DFT results

Task: estimate the DFT (PBEsol) result for V₃Fe (Pm-3n).
Answer: volume 12 Å³ per atom

Q: What does DFT (r2SCAN) give for ScRuGe (P-62m)?
A: The volume is 16 Å³ per atom.

Task: estimate the DFT (r2SCAN) result for Mn₁₄FeGa (Cmmm).
Answer: volume 14 Å³ per atom

Q: What does DFT (r2SCAN) give for BaBS3 (P1)?
A: The volume is 26 Å³ per atom.

Q: What does DFT (r2SCAN) give for TiTa3 (Fm-3m)?
A: The volume is 18 Å³ per atom.

Task: estimate the r2SCANh result for cubic LaAlO₃.
Answer: volume 11 Å³ per atom
Experiment gives it a volume of 11.11 Å³/atom (diffraction).

Q: What does r2SCAN+rVV10 give for Au₃AsTe₄ (Pmn2₁)?
A: The volume is 30 Å³ per atom.

Q: What does r2SCAN+rVV10 give for Ag2In2Te3Se (C2)?
A: The volume is 32 Å³ per atom.

Q: What does DFT (r2SCAN) give for LaAg₃S₃ (R-3)?
A: The volume is 23 Å³ per atom.

Q: What does HSEsol give for zinc-blende GaAs (F-43m)?
A: The volume is 22 Å³ per atom.
When it is measured, the volume is 22.59 Å³/atom (diffraction).

Q: What does hybrid DFT (HSE06) give for TmCuO2 (R-3m)?
A: The volume is 15 Å³ per atom.

Task: estimate the DFT (r2SCAN) result for BiZn2VO6 (P-1).
Answer: volume 13 Å³ per atom

Q: What does DFT (r2SCAN) give for LiBeP (P4/nmm)?
A: The volume is 13 Å³ per atom.
Measurements on it find a volume of 13.15 Å³/atom (diffraction).

Q: What does DFT (r2SCAN) give for KCuZrS₃ (Cmcm)?
A: The volume is 22 Å³ per atom.

Q: What does DFT (r2SCAN) give for Ti₂MoPb (Fm-3m)?
A: The volume is 18 Å³ per atom.

Task: estimate the DFT (r2SCAN) result for NbAs (I4₁md).
Answer: volume 18 Å³ per atom
Experiment gives it a volume of 17.39 Å³/atom (diffraction).